Benchmark for ZnTeO3 (Pbca)

### Density
| source | value | notes |
|---|---|---|
| r2SCAN | 5.56 g/cm³ | calculated |
| r2SCAN+rVV10 | 5.7 g/cm³ | calculated |
| experiment | 5.31 g/cm³ | experimental, not X-ray density |

### Volume
| source | value | notes |
|---|---|---|
| r2SCAN+rVV10 | 14.04 Å³/atom | calculated |
| r2SCAN | 14.4 Å³/atom | calculated |
| experiment | 14.46 Å³/atom | diffraction |

### Formation energy
| source | value | notes |
|---|---|---|
| r2SCAN+rVV10 | -1.371 eV/atom | calculated |
| r2SCAN | -1.327 eV/atom | calculated |
| experiment | -717.4 kJ/mol, or -1.487 eV/atom | formation enthalpy, crystalline |